Calculated properties

r²SCAN+D3(BJ) run on Cd1 H6 Sr2 in Fm-3m finished: lowest optical phonon at the zone centre (negative if imaginary) = -268.8 cm⁻¹, mean electronic relative permittivity = 5.103, long-wavelength refractive index (mean over directions) = 2.259, birefringence (extraordinary less ordinary index) = 0.000
BEEF-vdW run on TiAuAl in P-6m2 finished: density of states within about 0.2 eV of the Fermi level = 0.844 states/eV per atom, mean Fermi velocity = 2.917 10⁵ m/s, energy relative to the F-43m structure = -83.48 meV/atom
GGA-PBEsol run on chalcopyrite AgInS2, under uniaxial strain of +1% in the [100] direction finished: volume = 23.9 Å³/atom; vs expt.: unstrained AgInS2 (I-42d): volume 24.16 Å³/atom (diffraction)
GGA-PBEsol run on CaMg2Ga2N4 in Cm, on the lattice of CaMg2Al2N4 finished: computed smallest direct gap = 1.873 eV
HISS+SOC run on Al2 As6 Ga5 Sb1 in R3m, under uniaxial strain of +2% in the [11-20] direction finished: computed smallest direct gap = 0.659 eV, energy relative to the unstrained cell = 3.735 meV/atom, uniaxial stress, positive in tension = 2.512 GPa
LDA run on Al1 Cu3 O6 Sc2 in C2/m finished: energy of mixing from CuAlO2 and CuScO2 in the R-3m structure = 28.77 meV/atom
HSE06 run on L12 Fe3Pt, (110) plane strained biaxially by -1.2% finished: density of states within about 0.2 eV of the Fermi level = 0.310 states/eV per atom, spin polarisation near the Fermi level = -38.02 %, largest spin moment on one atom = 3.347 μB; vs expt.: unstrained Fe3Pt (Pm-3m): ordered moment 2.7 μB (for Fe)
GGA-PBEsol run on MgHgS2 in C2/m, on the lattice of MgHgSe2 finished: mean distance to the nearest neighbour = 2.432 Å, mean distance from the S site to its 4 nearest neighbours = 2.647 Å
PET-OMat-S (machine-learned potential) run on Cu2 Mg1 Se4 Sn1 in P-42m finished: lowest optical phonon at the zone centre (negative if imaginary) = 44.30 cm⁻¹, mean lattice thermal conductivity at 300 K = 4.219 W/(m K), lattice thermal conductivity across the c axis at 300 K = 4.399 W/(m K), lattice thermal conductivity along the c axis at 300 K = 3.860 W/(m K), mean lattice thermal conductivity at 300 K with a single isotope of each element = 4.273 W/(m K)
GGA-PBEsol run on Ga1 Pd7 in Fm-3m, in the unit cell of Pd7Sn (remark: without LO-TO splitting) finished: top optical phonon = 224 cm-1
PET-MAD-S 1.6 (machine-learned potential) run on HfSn3O8 in C222 finished: volume = 13.8 Å³/atom
BEEF-vdW run on Li5 P1 S1 in P4/mmm finished: lowest optical phonon at the zone centre (negative if imaginary) = -245.1 cm⁻¹
r²SCAN run on Cu1 Zn2 in P4/nmm, (001) plane strained biaxially by -3.6% finished: lowest optical phonon at the zone centre (negative if imaginary) = 74.61 cm⁻¹
r²SCAN run on Au2 Bi1 In2 Sb1 in P-4m2, (001) plane strained biaxially by +2% finished: density of states within about 0.2 eV of the Fermi level = 0.344 states/eV per atom, energy relative to the unstrained cell = 5.887 meV/atom, mean in-plane stress, positive in tension = 1.839 GPa
GGA-PBEsol run on Ag1 In2 Ni1 Pd1 in P3m1, at p = 8 GPa finished: resistivity times mean free path, ρλ (along c) = 10.88 10⁻¹⁶ Ω m²
r²SCAN+D3(BJ) run on ordered Zr0.5Ti0.5Te2 in C2/m, at p = 2 GPa finished: lowest optical phonon at the zone centre (negative if imaginary) = 70.06 cm⁻¹
LDA+SOC run on ordered InAs0.25Sb0.75 in P3m1 finished: density of states within about 0.2 eV of the Fermi level = 0.046 states/eV per atom
BLYP run on Na2 O4 Pd3 in Immm finished: volume = 13.2 Å³/atom
r²SCAN run on NiCN2 in R-3m finished: volume = 9.8 Å³/atom; vs expt.: NiCN2 (P63/mmc): volume 9.98 Å³/atom (293 K, diffraction)
r²SCAN run on Ni1 Si2 in Pnnm finished: density = 4.724 g/cm³, mean distance to the nearest neighbour = 2.306 Å, lattice constant a = 5.535 Å, lattice constant b = 5.603 Å, lattice constant c = 2.603 Å, mean distance from the Ni site to its 8 nearest neighbours = 2.391 Å; vs expt.: Ni1 Si2 (Fm-3m): density 4.83 g/cm³
PET-MAD-S 1.6+D3(BJ) (machine-learned potential) run on Rb2SnCl4Br2 in I4/mmm finished: elastic constant C44 = 12.60 GPa, Poisson's ratio (Hill average) = 0.275, longitudinal speed of sound in a polycrystal = 2.783 km/s, transverse speed of sound in a polycrystal = 1.550 km/s, elastic Debye temperature = 165.7 K
GGA-PBEsol run on Ni2 Si2 Zr1 in I4/mmm, +1.5% uniaxial deformation along [001], cell otherwise fixed finished: resistivity from phonons at 300 K (in the basal plane) = 16.20 μΩ cm, resistivity from phonons at 300 K (along c) = 8.982 μΩ cm, electron-phonon coupling constant λ = 0.279, electrons' mean free path at 300 K = 8.410 nm
GGA-PBEsol run on Mg3 N2 in R-3c (remark: without LO-TO splitting) finished: top optical phonon = 549 cm-1
HSE06 run on Cu2 Ga2 S1 Te3 in C2, (001) plane strained biaxially by +2% finished: computed smallest direct gap = 1.268 eV, energy relative to the unstrained cell = 5.920 meV/atom, mean in-plane stress, positive in tension = 1.833 GPa
HISS run on As2 Ir1 Ru1 Sr1 in I-4m2 finished: computed band gap = 0.00 eV
GGA-PBEsol run on MgSrCu2 in P63/mmc finished: elastic constant C33 = 58.94 GPa, elastic constant C44 = 15.78 GPa, Poisson's ratio (Hill average) = 0.314, longitudinal speed of sound in a polycrystal = 3.859 km/s, transverse speed of sound in a polycrystal = 2.008 km/s, elastic Debye temperature = 237.8 K
WC run on Hf3Zn2CdGa6 in C2/m (remark: doubtful: it includes the strain energy of another functional's geometry) finished: energy of mixing from HfZnGa2 and HfCdGa2 in the P4/mmm structure = 8.275 meV/atom
PET-OMAD-S (machine-learned potential) run on Cd1 Hg3 Se6 Zn2 in Cm finished: bulk modulus = 53 GPa
GW (G₀W₀@HSE06) run on B3N2P in Imm2, +3.6% biaxial strain in the (100) plane, other dimensions held finished: computed band gap = 1.76 eV
GGA-PBEsol run on Ag1 Ba2 Si1 in R3m (remark: doubtful) finished: phonon-limited resistivity at 300 K = 53.0 μΩ cm
r²SCAN+D3(BJ) run on S3 Se2 Te1 Ti3 in R3, under uniaxial strain of +1.2% in the [0001] direction finished: density of states within about 0.2 eV of the Fermi level = 0.267 states/eV per atom, energy relative to the unstrained cell = 0.366 meV/atom, uniaxial stress, positive in tension = 0.435 GPa
PET-MAD-S 1.6 (machine-learned potential) run on C3 V2 W1 in Cm finished: volume = 9.6 Å³/atom